Calculated properties

ordered Mg₀.₂Zn₀.₈S₀.₆Se₀.₄ in R3m, +3.6% uniaxial strain along [1-100] / r2SCAN / atomic volume: 22 Å^3/atom
Co2FeAl in Fm-3m, -3.6% uniaxial strain along [001] / HSE06 / atomic volume: 11 Å^3/atom
LaBr2 in R3m, +2.4% biaxial strain in the (0001) plane / r2SCAN+D4 / atomic volume: 35 Å^3/atom [expt.: unstrained LaBr2 (P63/mmc): volume = 33.71 Å³/atom (diffraction)]
NH₄At in P4̄3m / PET-MAD-S 1.6 (machine-learned potential) / atomic volume: 15 Å^3/atom
KGeSb in P6₃mc / HSE06 / atomic volume: 32 Å^3/atom
SrLaNi₂N₂ in P4̄m2 / r2SCAN / atomic volume: 17 Å^3/atom
YRhAuCd in Pmmm / r2SCAN / atomic volume: 19 Å^3/atom
L12 TiPt3 in Pm-3m, +1% uniaxial strain along [111] / LAK / atomic volume: 16 Å^3/atom [expt.: unstrained TiPt3 (Pm-3m): volume = 14.80 Å³/atom (diffraction)]
B2 PdAl in Pm-3m / PET-OMAD-S (machine-learned potential) / atomic volume: 14 Å^3/atom
ordered Sn₀.₅Ge₂.₅C in R3m, +0.75% biaxial strain in the (0001) plane / HSE06 / atomic volume: 19 Å^3/atom
MoAu₈ in I4/mmm / PBEsol / atomic volume: 17 Å^3/atom
Ti₃NbC₂N₂ in Cmmm / AM05 / atomic volume: 10 Å^3/atom
Ga₂Al₃PBi₄ in R3m / PBEsol / atomic volume: 29 Å^3/atom
Ga₅N₂P₃ in Imm2 / PBEsol / atomic volume: 16 Å^3/atom
KAuS in Pnma / PET-OMAD-S (machine-learned potential) / atomic volume: 31 Å^3/atom [expt.: KAuS (Cmcm): volume = 26.89 Å³/atom (diffraction)]
KLi₂As in R3m / PET-OMat-S+D3(BJ) (machine-learned potential) / atomic volume: 24 Å^3/atom
Ba₂CaSnSe₂S₂ in P2/m / PET-MAD-S 1.6 (machine-learned potential) / atomic volume: 30 Å^3/atom
FeSi-type ruthenium monosilicide in P2₁3, +1.5% uniaxial strain along [001] / HISS / atomic volume: 13 Å^3/atom
HgZn2CdSSe3 in Cm / HSE06 / atomic volume: 25 Å^3/atom
ordered Hg₀.₂₅Zn₀.₇₅Se₀.₇₅Te₀.₂₅ in P3m1 / LDA / atomic volume: 24 Å^3/atom
Ba₂CoGa in R3m, +0.5% uniaxial strain along [11-20] / r2SCAN / atomic volume: 36 Å^3/atom
In₃BN₂SbP in Cm / HSE06 / atomic volume: 19 Å^3/atom
SbPO₂F₆ in P1̄ / r2SCAN+rVV10 / atomic volume: 14 Å^3/atom
W₃Fe in Fm3̄m / r2SCAN (remark: not the ground state) / atomic volume: 15 Å^3/atom
NbW2Ir3 in P4/mmm / PBEsol / atomic volume: 15 Å^3/atom
CsAg₂RhF₆ in R3̄, -0.8% uniaxial strain along [11-20] / PBEsol / atomic volume: 17 Å^3/atom
KNaZn2Bi2 in P4mm / PET-MAD-S 1.6 (machine-learned potential) / atomic volume: 29 Å^3/atom
SnCoGe in F-43m / r2SCAN / atomic volume: 17 Å^3/atom
SrPdCuZn in R3m / r2SCAN / atomic volume: 21 Å^3/atom
LuTlSSe in P-6m2 / PBEsol / atomic volume: 25 Å^3/atom
ordered In₀.₂Ga₀.₂Al₀.₆N in Imm2 / BEEF-vdW / atomic volume: 12 Å^3/atom
YHBrI in P6₃mc, at 3 GPa / SCAN+rVV10 / atomic volume: 22 Å^3/atom